Calculations on trigonal Ta<sub>2</sub>Nb<sub>2</sub>CN in P-3m1 with DFT-PBEsol yield an E<sub>form</sub> of -0.81 eV atom⁻¹. Calculations on tetragonal Rb<sub>2</sub>Ca<sub>2</sub>SbBi in P4mm (+3% uniaxial strain along [100]) with DFT-r2SCAN yield a lowest optical phonon frequency at Γ (imaginary shown as negative) of 39.97 cm-1, a mean electronic dielectric constant ε<sub>∞</sub> of 5.783 and a long-wavelength index of refraction (isotropic average) of 2.405. With DFT-HSE06, we obtain for monoclinic MgCd<sub>2</sub>Se<sub>2</sub>Te in Cm (on the lattice of MgZn2Se2Te) a calculated min. direct gap of 2.273 eV. Calculations on trigonal Sn<sub>6</sub>SiC in P3m1 with LAK yield an average DOS within approximately ±0.2 eV of the Fermi level of 0.199 states/eV per atom. Calculations on InGaS2 in Cm with r2SCAN+rVV10 yield a V/N of 22.1 A^3/atom. As measured, InTe (I4/mcm) has a band gap of 0.22 eV (polycrystal, optical absorption). With DFT (LDA), we obtain for TlSe-type InTe a calculated E<sub>g</sub> of 0.00 eV. Experimentally, CoPd3 (phase not stated) has an ordered moment of 1.92 μB (for Co, neutron diffraction). Calculations on L12 CoPd<sub>3</sub> with r2SCAN+rVV10 yield an average DOS within approximately ±0.4 eV of the Fermi level of 1.065 states/eV per atom, a spin polarisation near the Fermi level of -53.92 % and a max. atomic spin moment m<sub>s</sub> of 2.276 Bohr magnetons. With r2SCAN+rVV10, we obtain for trigonal HfTa<sub>2</sub>S<sub>4</sub>Se<sub>2</sub> in P-3m1 a lowest optical phonon frequency at Γ (imaginary shown as negative) of 20.28 cm-1. With DFT-r2SCAN, we obtain for Fe3PtN in Pm-3m a calculated E<sub>g</sub> of 0.00 eV. Calculations on tetragonal Au<sub>3</sub>BiS<sub>4</sub> in I-42m with DFT (LDA) yield an average DOS within approximately ±0.2 eV of the Fermi level of 0.576 states/eV per atom. With DFT-HSE06, we obtain for trigonal Ga<sub>4</sub>B<sub>2</sub>PSb<sub>5</sub> in P3m1 a calculated E<sub>g</sub> of 0.30 eV. Calculations on trigonal NbTi<sub>2</sub>SiC<sub>4</sub> in P3m1 with DFT-PBEsol yield an E<sub>form</sub> of -0.05 eV atom⁻¹.